Computed values

We ran GW (G0W0@PBEsol) on Sb2S3 (R-3m) and found that its calculated energy band gap is 0.39 eV. As measured, Sb2S3 (orthorhombic, Pnma) has a band gap of 1.72 eV (298 K, direct).
We ran HSE06 on ordered Mg0.75Zn0.25F2 (Imm2) and found that its calculated energy band gap is 7.87 eV.
When wurtzite SiGe (P63mc) is calculated with AM05, the calculated energy band gap is 0.40 eV. In the lab, Si0.5Ge0.5 (alloy, amorphous) shows an optical gap of 1.45 eV (film, hydrogenated a-Si,Ge:H, about 50 at.% Ge, glow discharge, Tauc plot).
We ran r²SCAN+D3(BJ)-ATM on Ca3Cu2O4Cl2 (I4/mmm) (+2.4% uniaxial strain along [001]) and found that its calculated energy band gap is 0.00 eV. Measurements on unstrained Ca3Cu2O4Cl2 (I4/mmm) find a band gap of 1.4 eV (single crystal, 77 K, scanning tunnelling spectroscopy).
When Li2VCrO4 (C2/m) (+3% [001] uniaxial strain) is calculated with HSE06, the calculated energy band gap is 2.64 eV.
When SnPbGeSiO8 (P2) is calculated with GW (G0W0@PBE), the calculated energy band gap is 1.98 eV.
When Ga4Al2N5P (P3m1) is calculated with PBE+D3(BJ), the calculated energy band gap is 0.00 eV.
We ran r²SCAN on In2GaAlO6 (P-6m2) (at 2 GPa) and found that its calculated energy band gap is 2.59 eV.